Calculated properties

* monoclinic CsHSO4: MACE-MPA-0 (machine-learned potential) atomic volume 18 Å³ per atom [measured: volume = 16.35 Å³/atom (diffraction)]
* LiLaBi2 (space group P4/nmm), +0.75% uniaxial strain along [110]: r2SCAN meta-GGA atomic volume 29 Å³ per atom
* ordered In0.5Ga0.5Te (space group P4/mmm): PW91 atomic volume 29 Å³ per atom
* Mg5Cd3S8 (space group P-4): SevenNet-0 (machine-learned potential) atomic volume 24 Å³ per atom
* MnTa2W2Cr (space group C2/m): r2SCAN meta-GGA (remark: doubtful) atomic volume 16 Å³ per atom
* NbO2 (space group C2/m), +1.5% biaxial strain in the (001) plane: WC atomic volume 14 Å³ per atom [measured: unstrained NbO2 (I41/a): volume = 11.71 Å³/atom (diffraction)]
* ordered Sb2Te0.75Se2.25 (space group Pm): PBE+D3(BJ) atomic volume 28 Å³ per atom
* HfAlC2 (space group R-3m), (0001) in-plane biaxial strain of +1%: DFT (PBE) atomic volume 11 Å³ per atom
* MnS2 (space group Pa-3), magnetic ordering: ferromagnetic: DFT (PBEsol) atomic volume 13 Å³ per atom
* Mg7Li (space group P-6m2), (0001) in-plane biaxial strain of -1.5%: vdW-DF-C09 atomic volume 22 Å³ per atom
* KLaSn2O6 (space group Amm2), (010) in-plane biaxial strain of +2%: PET-OMat-S (machine-learned potential) atomic volume 14 Å³ per atom
* TaVC (space group P3m1): DFT-LDA atomic volume 12 Å³ per atom
* MnCoPtNi (space group Pmmm): DFT-LDA atomic volume 11 Å³ per atom
* Ge4S2SeTe (space group I-4m2), at 4 GPa: MACE-MPA-0 (machine-learned potential) atomic volume 21 Å³ per atom
* rock-salt ZnTe (space group Fm-3m): PET-OMAD-S (machine-learned potential) atomic volume 23 Å³ per atom [measured: ZnTe (F-43m): volume = 28.22 Å³/atom (diffraction)]
* MnCoTe2 (space group P-3m1): PET-OMat-S (machine-learned potential) atomic volume 20 Å³ per atom